TaMoO4 [Pm], sheet, 1 layer; rSCAN (remark: doubtful: it includes the strain energy of another functional's geometry); ΔEf: -2.3 eV atom⁻¹
beta-silicon nitride [P63/m], C_N center (site 1 of 2), substitution level 1/16; PBE+D3(BJ); ΔE_sub: 3.6 eV
orthorhombic platinum monogermanide, Ga_Ge center, substitution level 1/16; DFT (PBEsol); density of states N(E) averaged over approximately EF ± 0.4 eV: 0.262 states/eV per atom
monoclinic HfSiN2O [P21], In_Si center, substitution level 1/6; PET-OMat-S (machine-learned potential); ΔE_sub: 4.7 eV
MgO, (001) film, about 8 Å thick; DFT-LDA; ionization potential (IP): 5.5 eV
tetragonal AuTlSe2 [I-4m2]; DFT (PBEsol); ΔEf: 0.0 eV atom⁻¹
orthorhombic PtSn4(001) slab [Ccce], film 6.4 angstroms in thickness; DFT (PBEsol); vacuum work function: 4.2 eV [observed: PtSn4 (orthorhombic PtSn4, Ccce): work function 4.7 eV (film, (010) face, photoemission secondary electron cut-off)]
trigonal Co2NiSi6 [P-3m1]; DFT (PBE); length of lattice vector a: 3.802 Å; lattice constant c: 9.359 Å; crystal density: 4.891 g/cm³; mean nearest-neighbor separation: 2.310 Å; shortest nearest-neighbor distance: 2.292 Å
tetragonal LiMnNbO4 [P4322], F_O center (site 1 of 2), substitution level 1/16; PBE+U; total spin moment per cell: 19 μ_B; maximum site-projected spin moment: 4.630 μ_B
Al3AsSb2 [P3m1], neutral Al vacancy (site 3 of 6), 48-atom cell, from the pure elements; SevenNet-l3i5 (machine-learned potential); formation enthalpy: 1.5 eV
ZrMo2O8 [P-3m1], sheet, 1 layer; DFT-LDA; conduction band minimum below the vacuum level: 5.9 eV
cubic Ag2O [Pn-3m], (111) surface, 5.4 Å film; PBE+D3(BJ); conduction band minimum below the vacuum level: 4.7 eV
TaSiAs [P4/nmm], (100) surface, 3.5 Å film; DFT-LDA; density of states N(E) averaged over approximately EF ± 0.2 eV: 0.504 states/eV per atom
trigonal PbGeCSi(11-20) slab [P3m1], film 3.8 angstroms in thickness; DFT (PBEsol); theoretical smallest valence-to-conduction band gap at the same k-point: 0.839 eV
Hf2NbN3 [Cmcm], (001) surface, 6.7 Å film; DFT-LDA (remark: doubtful: it includes the strain energy of another functional's geometry); surface energy per unit area: 2.0 J m-2
monoclinic ZrSnS2Se2 [Pm]; r2SCAN meta-GGA (remark: doubtful: it includes the strain energy of another functional's geometry); ΔEf: -1.0 eV atom⁻¹